Calculated properties

rock salt yttrium monosulphide, (001)-oriented surface, 5.5 Å thin film / LDA (remark: doubtful: it includes the strain energy of another functional's geometry) / surface energy 0.79 J/m2
Heusler SnFe<sub>2</sub>Ti / PET-OMat-S (machine-learned potential) / volume 13.8 Å³/atom; vs measured: volume 14.01 Å³/atom (diffraction)